{"formula": "cubic zirconium trialuminide", "sg": "No. 221", "case": "at p = 12 GPa", "xc": "HSE06", "density of states within about 0.2 eV of the Fermi level [states/eV per atom]": 0.388, "mean Fermi velocity [10⁵ m/s]": 7.923}
{"formula": "InSiTe3", "sg": "P-31m", "case": "-2.4% uniaxial strain along [1-100]", "xc": "r2SCAN+D3(BJ)", "lowest optical phonon at the zone centre (negative if imaginary) [cm⁻¹]": 39.06}
{"formula": "orthorhombic Ga3SbNAs3", "sg": "No. 25", "case": "at the lattice parameters of Ga3AlNAs3", "xc": "PBEsol", "density of states within about 0.2 eV of the Fermi level [states/eV per atom]": 0.421}
{"formula": "tetragonal RuLaSi3", "sg": "No. 107", "xc": "PET-OMat-S (machine-learned potential)", "volume [Å³/atom]": 18.3}
{"formula": "Sr2Mn2OTe2F2", "sg": "I4/mmm", "xc": "HSE06", "formation energy [eV/atom]": -2.35}
{"formula": "tetragonal InHCl", "sg": "No. 139", "case": "at p = 2 GPa", "xc": "evGW@r2SCAN", "calculated smallest direct gap [eV]": 4.750}
{"formula": "Mn2As", "sg": "P4/nmm", "case": "on the lattice of Mn2Sb", "xc": "HSE06", "density of states within about 0.2 eV of the Fermi level [states/eV per atom]": 0.160, "spin polarisation near the Fermi level [%]": -11.07, "largest spin moment on one atom [μB]": 4.573, "experiment": "unstrained Mn2As (tetragonal, P4/nmm): ordered moment 3.7 μB (powder, for Mn, Mn(I) site, neutron diffraction)"}
{"formula": "trigonal mercuric telluride", "sg": "No. 154", "case": "applied [11-20]–[0001] shear of +3.6%", "xc": "PBEsol", "energy relative to the unstrained cell [meV/atom]": 2.230, "shear stress [GPa]": 0.665}
{"formula": "rhombohedral AlNb2C", "sg": "No. 166", "xc": "HSE06", "calculated band gap [eV]": 0.00, "experiment": "AlNb2C (MAX phase): band gap 0 eV (metallic, no gap)"}
{"formula": "tetragonal Ga4InN5", "sg": "No. 119", "xc": "GW (G0W0@r2SCAN)", "calculated band gap [eV]": 2.10, "experiment": "In0.20Ga0.80N (alloy, P63mc): band gap 2.4 eV (film, 298 K, n-type, corrected for Fermi energy using interpolated electron mass, resonant Raman scattering)"}
{"formula": "tetragonal caesium niobate", "sg": "No. 99", "xc": "r2SCAN", "calculated band gap [eV]": 2.06}
{"formula": "Mg2LiNi", "sg": "P4/mmm", "case": "on the lattice of Mg2PdNi", "xc": "HISS", "density of states within about 0.2 eV of the Fermi level [states/eV per atom]": 0.356, "spin polarisation near the Fermi level [%]": -4.26, "largest spin moment on one atom [μB]": 0.085}
{"formula": "triclinic GaAlIn2Se4", "sg": "No. 1", "xc": "r2SCAN", "remark": "doubtful: this method may have relaxed the cell to another structure than the given one", "lowest optical phonon at the zone centre (negative if imaginary) [cm⁻¹]": 16.62}
{"formula": "VHf2S3Se3", "sg": "P3m1", "case": "on the lattice of VPt2S3Se3", "xc": "rVV10", "density of states within about 0.2 eV of the Fermi level [states/eV per atom]": 0.333, "spin polarisation near the Fermi level [%]": 62.02, "largest spin moment on one atom [μB]": 1.260}
{"formula": "cubic RhAgK2F6", "sg": "No. 225", "xc": "rev-vdW-DF2", "formation energy [eV/atom]": -2.05}
{"formula": "Sr2PdPt", "sg": "R3m", "xc": "r2SCAN+D3(BJ)", "calculated band gap [eV]": 0.00}
{"formula": "monoclinic InPdIr", "sg": "No. 12", "xc": "AM05", "calculated band gap [eV]": 0.00}
{"formula": "orthorhombic Mg2SrO3", "sg": "No. 71", "xc": "PBEsol", "formation energy [eV/atom]": -2.71}
{"formula": "tetragonal TaIn2KSe4", "sg": "No. 121", "xc": "r2SCAN", "hole mass (harmonic mean over directions) [m_e]": 0.523, "highest zone-centre vibration of the computed cell [cm⁻¹]": 275.6}
{"formula": "tetragonal SnCs2Cl2I2", "sg": "No. 139", "case": "-0.8% (100) biaxial strain", "xc": "HSE06", "lowest optical phonon at the zone centre (negative if imaginary) [cm⁻¹]": -79.33}
{"formula": "monoclinic BiSb3Se4Te2", "sg": "No. 8", "xc": "rVV10", "remark": "doubtful: the gap is so narrow that the bands may be inverted", "mean electron effective mass [m_e]": 0.16}
{"formula": "zincblende magnesium selenide", "case": "(110) plane strained biaxially by -2.25%, remaining dimensions unchanged", "xc": "WC", "calculated band gap [eV]": 2.62, "experiment": "unstrained MgSe (zinc blende, F-43m): band gap 4.05 eV (300 K)"}
{"formula": "GeO", "sg": "P63mc", "xc": "LDA", "remark": "without LO-TO splitting", "highest zone-center phonon frequency [cm-1]": 610}
{"formula": "monoclinic MnTi7Ge4", "sg": "No. 12", "case": "+1.6% (001) biaxial strain", "xc": "HSE06", "density of states within about 0.4 eV of the Fermi level [states/eV per atom]": 0.535, "energy relative to the unstrained cell [meV/atom]": 8.731, "mean in-plane stress, positive in tension [GPa]": 5.422}
{"formula": "trigonal Mg2Ag2Sr3P4", "sg": "No. 164", "xc": "PET-OMAD-S (machine-learned potential)", "formation energy [eV/atom]": -0.87}
{"formula": "monoclinic CdMgSeS", "sg": "No. 9", "xc": "r2SCAN", "mean electron effective mass [m_e]": 0.21}
{"formula": "NaBaBO3", "sg": "C2/m", "xc": "r2SCAN+D3(BJ)", "volume [Å³/atom]": 13.3, "experiment": "volume 13.51 Å³/atom (diffraction)"}
{"formula": "InGaB2P4", "sg": "Amm2", "xc": "PET-MAD-S 1.6 (machine-learned potential)", "shear modulus (Hill average) [GPa]": 67.74, "Young's modulus (Hill average) [GPa]": 167.9, "Poisson's ratio (Hill average)": 0.239, "Vickers hardness (empirical estimate) [GPa]": 10.23, "longitudinal speed of sound in a polycrystal [km/s]": 6.952, "transverse speed of sound in a polycrystal [km/s]": 4.070}
{"formula": "tetragonal CuAuCa4", "sg": "No. 97", "xc": "r2SCAN", "formation energy [eV/atom]": -0.32}
{"formula": "1T-HfS2", "sg": "P-3m1", "xc": "rev-vdW-DF2", "remark": "without LO-TO splitting", "highest zone-center phonon frequency [cm-1]": 325, "experiment": "highest zone-centre phonon 336 cm⁻¹ (single crystal, Raman scattering)"}
{"formula": "Cu2CdZnO4", "sg": "I-42m", "xc": "PBEsol", "formation energy [eV/atom]": -0.85}
{"formula": "MgZnGeO4", "sg": "Imma", "xc": "rigid-ion Morse (force field)", "bulk modulus [GPa]": 173}